First-principles data

* ordered Ga0.25Al0.75N [Cc, monoclinic]: DD-RSH-CAM calculated width of the largest electronic gap close to E_F 5.410 eV, calculated energy gap between occupied and unoccupied states 5.410 eV; vs expt.: Ga0.25Al0.75N (alloy, wurtzite, P63mc): band gap 5.25 eV (film, 300 K, deep-UV photoluminescence)
* Cs2BaI4 [C2/m]: HSEsol calculated width of the largest electronic gap close to E_F 4.309 eV, calculated energy gap between occupied and unoccupied states 4.309 eV
* Zn2WO4 [C2/c]: PBEsol calculated width of the largest electronic gap close to E_F 1.168 eV, calculated energy gap between occupied and unoccupied states 1.168 eV
* chalcopyrite ZnGeP2 [I-42d, tetragonal]: HSE06 calculated width of the largest electronic gap close to E_F 1.911 eV, calculated energy gap between occupied and unoccupied states 1.911 eV; vs expt.: band gap 2.2 eV
* CuCNS [P63mc, hexagonal], Sn_S, 1 in 8: HSE06 (remark: doubtful) calculated width of the largest electronic gap close to E_F 1.006 eV, total spin magnetic moment of the cell 0.500 μ_B, largest single-site spin moment (m_max) 0.152 μ_B; vs expt.: undoped CuCNS (P63mc): band gap 3.6 eV
* SnS2, nanosheet: HSEsol calculated width of the largest electronic gap close to E_F 2.416 eV, calculated energy gap between occupied and unoccupied states 2.416 eV
* In4Ga3As3Sb4 [P1, triclinic]: HSE06 calculated width of the largest electronic gap close to E_F 0.348 eV, calculated energy gap between occupied and unoccupied states 0.348 eV
* CaGa4O7 [C2/c, monoclinic]: OFR2 calculated width of the largest electronic gap close to E_F 2.737 eV, calculated energy gap between occupied and unoccupied states 2.737 eV
* BaAg2F8 [I422, tetragonal], Au_Ag, 1 in 6: LDA calculated width of the largest electronic gap close to E_F 1.540 eV, calculated energy gap between occupied and unoccupied states 1.540 eV
* Li17CoO18 [C2, monoclinic], middle pair: HSE06 calculated width of the largest electronic gap close to E_F 2.761 eV, calculated energy gap between occupied and unoccupied states 2.761 eV, total spin magnetic moment of the cell 8 μ_B, largest single-site spin moment (m_max) 2.668 μ_B
* Rb2Se2O7 [C2/c], P substituting for O (site 1 of 4), 1 in 28: DSH calculated width of the largest electronic gap close to E_F 5.383 eV, calculated energy gap between occupied and unoccupied states 5.383 eV, total spin magnetic moment of the cell 1 μ_B, largest single-site spin moment (m_max) 0.545 μ_B
* NaHgPO4 [Cmcm, orthorhombic], As_O (site 2 of 2), 1 in 16: r2SCANh calculated width of the largest electronic gap close to E_F 1.956 eV, calculated energy gap between occupied and unoccupied states 1.956 eV, total spin magnetic moment of the cell 1 μ_B, largest single-site spin moment (m_max) 0.405 μ_B
* HgZn2SSe2 [P3m1, trigonal]: DD-r2SCANH+SOC calculated width of the largest electronic gap close to E_F 1.099 eV, calculated energy gap between occupied and unoccupied states 1.099 eV
* Cs2PdH4 [P42/mnm, tetragonal]: TASK calculated width of the largest electronic gap close to E_F 4.134 eV, calculated energy gap between occupied and unoccupied states 4.134 eV
* wurtzite ZnSe, Ta_Zn, 12.5% Ta: WC calculated width of the largest electronic gap close to E_F 1.183 eV, calculated energy gap between occupied and unoccupied states 0.000 eV; vs expt.: undoped ZnSe (wurtzite, P63mc): band gap 2.8 eV (300 K, direct)
* SnPtO4 [P2/m, monoclinic]: HSE06 calculated width of the largest electronic gap close to E_F 1.779 eV, calculated energy gap between occupied and unoccupied states 1.779 eV
* RbTaP2O8 [C2/m, monoclinic], Vac_P⁰, 36-atom cell: PBEsol (remark: doubtful) calculated width of the largest electronic gap close to E_F 1.981 eV
* SrAsH [R3m]: r2SCANh calculated width of the largest electronic gap close to E_F 1.448 eV, calculated energy gap between occupied and unoccupied states 1.448 eV
* Hf3Sn2S7Se3 [P3m1, trigonal], As_Se (site 3 of 3), 1 in 9: r2SCAN+D3(BJ) calculated width of the largest electronic gap close to E_F 0.281 eV
* In3Al3PAs5 [Pm], Zn substituting for Al (next to 3 As and 1 P), 1 in 6: mTASK calculated width of the largest electronic gap close to E_F 1.848 eV, calculated energy gap between occupied and unoccupied states 0.000 eV
* palmierite-type Ba3V2O8, As_O (5-fold site), 1 in 16: AM05 calculated width of the largest electronic gap close to E_F 1.532 eV, calculated energy gap between occupied and unoccupied states 0.259 eV; vs expt.: undoped Ba3V2O8 (R-3m): band gap 3.8 eV (powder, diffuse reflectance)
* K2NiF4-type Ca2SiO4 [I4/mmm], V substituting for Si, 1 in 9: AM05 (remark: doubtful) calculated width of the largest electronic gap close to E_F 2.155 eV
* rocksaline MgMoN2, Ru_Mg, 1 in 8: PBEsol calculated width of the largest electronic gap close to E_F 0.323 eV, calculated energy gap between occupied and unoccupied states 0.323 eV
* InAl3P4 [Pm], B substituting for Al (site 2 of 3), 1 in 12: r²SCAN calculated width of the largest electronic gap close to E_F 1.709 eV, calculated energy gap between occupied and unoccupied states 1.709 eV